Within r2SCAN+rVV10, a neutral Ru-on-W antisite defect (site 2 of 2) in IrRuW$_2$O$_8$ (space group No. 35) (calculated in a cell of 24 atoms) (remark: doubtful: the average over energy may be far from the value at the Fermi level itself, and can even change the other way) is found to have a density of states N(E) averaged over approximately E$_F$ ± 0.4 eV of 0.312 states/eV per atom.
Within r²SCAN, a neutral Mg vacancy in PtMg$_2$Li (space group No. 225) (calculated in a cell of 32 atoms) is found to have a density of states N(E) averaged over approximately E$_F$ ± 0.4 eV of 0.332 states/eV per atom.
As incorporated on the S sublattice (site 2 of 4) in MoTiS$_4$ (space group No. 160) (1/16 substitution) was studied in GFN1-xTB (tight binding) (remark: doubtful: it relaxed to a cell whose proportions differ from the given one's by over 8%), where its density of states N(E) averaged over approximately E$_F$ ± 0.4 eV equals 0.441 states/eV per atom.
A neutral Si vacancy (next to 4 Hf and 2 Ta) in HfTaSi2 (space group P4/mmm) (32-atom cell) was studied in PBEsol, where its density of states N(E) averaged over approximately E$_F$ ± 0.4 eV equals 0.472 states/eV per atom.
Within LDA, Bi incorporated on the Ge sublattice in GeSi$_4$C (space group No. 156) (1/4 substitution) is found to have a density of states N(E) averaged over approximately E$_F$ ± 0.4 eV of 0.179 states/eV per atom.
A neutral Mo vacancy in MoS$_3$ (space group No. 74) (calculated in a cell of 32 atoms) was studied in PBE, where its density of states N(E) averaged over approximately E$_F$ ± 0.4 eV equals 0.576 states/eV per atom.
Zn incorporated on the Al sublattice in Al$_2$SrSi$_2$ (space group No. 164) (1/12 substitution) was studied in PBEsol, where its density of states N(E) averaged over approximately E$_F$ ± 0.4 eV equals 0.186 states/eV per atom.
Within PBEsol, a neutral C vacancy in AlZr$_2$C MAX phase (space group No. 194) (calculated in a cell of 32 atoms) is found to have a density of states N(E) averaged over approximately E$_F$ ± 0.4 eV of 0.495 states/eV per atom.
Within PBEsol, TiNiSi2 (space group P4/mmm) is found to have a density of states N(E) averaged over approximately E$_F$ ± 0.4 eV of 0.507 states/eV per atom.
VTiNb$_2$O$_8$ (space group No. 8) was studied in PBEsol, where its density of states N(E) averaged over approximately E$_F$ ± 0.4 eV equals 0.412 states/eV per atom, its near-E$_F$ spin polarization equals 52.50 % and its largest on-site spin moment equals 1.740 μB.
Within rev-vdW-DF2, HfSSe (space group No. 187) is found to have a density of states N(E) averaged over approximately E$_F$ ± 0.4 eV of 0.236 states/eV per atom.
Cs$_4$PF (space group No. 31) was studied in WC (remark: doubtful), where its density of states N(E) averaged over approximately E$_F$ ± 0.4 eV equals 0.172 states/eV per atom.
Within SCAN, Br incorporated on the Te sublattice in NiAs-type CrTe (Br doping level: 16.7%) is found to have a density of states N(E) averaged over approximately E$_F$ ± 0.4 eV of 0.359 states/eV per atom, a near-E$_F$ spin polarization of 98.71 %, a net magnetic moment of the simulation cell (spin only) of 25 μB and a largest on-site spin moment of 4.060 μB.
Within AM05, Ta$_2$HfC$_3$ (space group No. 12) is found to have a density of states N(E) averaged over approximately E$_F$ ± 0.4 eV of 0.270 states/eV per atom.
Within GFN1-xTB (tight binding), a neutral Se-on-S antisite (site 2 of 3) in Zr2S3Se (space group P3m1) (24-atom cell) (remark: doubtful: it relaxed to a cell whose proportions differ from the given one's by over 8%) is found to have a density of states N(E) averaged over approximately E$_F$ ± 0.4 eV of 0.589 states/eV per atom.
W substituting for Nb in HfTaNbC3 (space group I4mm) (1 in 5) was studied in r²SCAN, where its density of states N(E) averaged over approximately E$_F$ ± 0.4 eV equals 0.304 states/eV per atom.
A neutral Zr-on-Ti antisite defect in ordered Zr$_{0.5}$Ti$_{0.5}$Se$_2$ (space group No. 10) (calculated in a cell of 24 atoms) was studied in LDA, where its density of states N(E) averaged over approximately E$_F$ ± 0.4 eV equals 0.257 states/eV per atom.
Mo2WO9 (space group Cmmm) was studied in PBEsol (remark: doubtful), where its density of states N(E) averaged over approximately E$_F$ ± 0.4 eV equals 0.090 states/eV per atom.
face-centered cubic Pd was studied in PBEsol (remark: doubtful), where its density of states N(E) averaged over approximately E$_F$ ± 0.4 eV equals 1.577 states/eV per atom.
A neutral Ni vacancy (next to 4 Fe and 8 Ni) in Ni$_6$FeSb (space group No. 123) (calculated in a cell of 32 atoms) was studied in PBEsol, where its density of states N(E) averaged over approximately E$_F$ ± 0.4 eV equals 0.830 states/eV per atom, its near-E$_F$ spin polarization equals -35.12 %, its net magnetic moment of the simulation cell (spin only) equals 20.16 μB and its largest on-site spin moment equals 2.921 μB.
Within PBEsol, Li substituting for Pd (4-fold site) in LaPd2Sb2 (space group P4/nmm) (25% Li) (remark: doubtful: the average over energy may be far from the value at the Fermi level itself, and can even change the other way) is found to have a density of states N(E) averaged over approximately E$_F$ ± 0.4 eV of 0.368 states/eV per atom.
Cu$_4$TiZrHf$_2$Si$_8$ (space group No. 107) was studied in r²SCAN (remark: doubtful), where its density of states N(E) averaged over approximately E$_F$ ± 0.4 eV equals 0.346 states/eV per atom.
Within PBEsol, C incorporated on the N sublattice (next to 3 Ti and 3 Zr) in Cr$_2$Ti$_2$ZrN$_5$ (space group No. 160) (C doping level: 20%) is found to have a density of states N(E) averaged over approximately E$_F$ ± 0.4 eV of 0.441 states/eV per atom, a near-E$_F$ spin polarization of 24.11 %, a net magnetic moment of the simulation cell (spin only) of 4.663 μB and a largest on-site spin moment of 2.064 μB.
A neutral In vacancy in AuCu3-type ScIn3 (space group Pm-3m) (32-atom cell) was studied in PBEsol, where its density of states N(E) averaged over approximately E$_F$ ± 0.4 eV equals 0.442 states/eV per atom.
Experiment gives W (Im-3m) a plasma energy of 7 eV (infrared surface-wave interferometry). Experiment gives W (Im-3m) a product of resistivity and mean free path of 10.1 10⁻¹⁶ Ω m² (film, by Fuchs' model, Fuchs-Sondheimer fit of resistivity against thickness). W (space group No. 229) was studied in rSCAN, where its density of states N(E) averaged over approximately E$_F$ ± 0.4 eV equals 0.441 states/eV per atom, its intraband plasma frequency ω$_p$ (isotropic average) equals 7.450 eV and its ρ × λ (directional average) equals 8.918 10⁻¹⁶ Ω m².
Cu incorporated on the Mg sublattice in ScMgB$_4$ (space group No. 47) (1/4 substitution) was studied in PBEsol, where its density of states N(E) averaged over approximately E$_F$ ± 0.4 eV equals 0.211 states/eV per atom.
C incorporated on the N sublattice in TiN (space group No. 139) (25% C doping, -0.75% biaxial strain in the (001) plane) was studied in PBEsol, where its density of states N(E) averaged over approximately E$_F$ ± 0.4 eV equals 0.335 states/eV per atom.
Within r²SCAN, Ti substituting for Zr in Zr2CS MAX phase (space group P63/mmc) (1 in 16) is found to have a density of states N(E) averaged over approximately E$_F$ ± 0.4 eV of 0.233 states/eV per atom.
dhcp Al (space group No. 194) was studied in r2SCAN+rVV10 (remark: doubtful), where its density of states N(E) averaged over approximately E$_F$ ± 0.4 eV equals 0.413 states/eV per atom.
WSnO$_4$ (space group No. 109) was studied in r²SCAN, where its density of states N(E) averaged over approximately E$_F$ ± 0.4 eV equals 0.500 states/eV per atom.
Within PBEsol, BiZnCu$_6$ (space group No. 187) is found to have a density of states N(E) averaged over approximately E$_F$ ± 0.4 eV of 0.301 states/eV per atom.
La incorporated on the Sr sublattice in Bi$_2$ZnSr$_2$ (space group No. 72) (La doping level: 25%) was studied in vdW-DF (remark: doubtful), where its density of states N(E) averaged over approximately E$_F$ ± 0.4 eV equals 0.292 states/eV per atom.